{"compound": "In2SeS", "system": "nanosheet, +2% in-plane uniaxial strain perpendicular to the shortest lattice vector", "method": "PBEsol+D3", "electron affinity (EA) [eV]": 4.41}
{"compound": "La2BeSb2Te", "space_group": "P-6m2", "system": "at 3 GPa", "method": "rev-vdW-DF2", "remark": "doubtful: the gap is so narrow that the bands may be inverted", "reciprocal of the direction-averaged inverse hole effective mass [m_e]": 0.409}
{"compound": "Au3CsAsCl", "space_group": "P3m1", "method": "PBEsol", "reciprocal of the direction-averaged inverse hole effective mass [m_e]": 0.324}
{"compound": "W2S3Se", "space_group": "Pmm2", "system": "-1% uniaxial strain along [001]", "method": "optB86b-vdW", "calculated lowest direct band-gap energy E_dir [eV]": 1.227}
{"compound": "SiO2", "space_group": "P6222", "system": "+3% uniaxial strain along [1-100]", "measured": "unstrained SiO2 (P6222): volume = 13.23 Å³/atom (diffraction)", "method": "PBEsol", "atomic volume [Å3/atom]": 14.2}
{"compound": "VHf2Se6", "system": "nanosheet, biaxial in-plane strain ε = -2.4%", "method": "PBEsol", "total magnetic moment per atom [μ_B/atom]": 0.13}
{"compound": "Al4PAs3", "space_group": "P-43m", "method": "r2SCAN", "reciprocal of the direction-averaged inverse hole effective mass [m_e]": 0.288}
{"compound": "monoclinic strontium zinc tungstate", "system": "-2% (001) biaxial strain", "method": "LDA", "⟨σ_∥⟩ (tension positive) [GPa]": -4.133}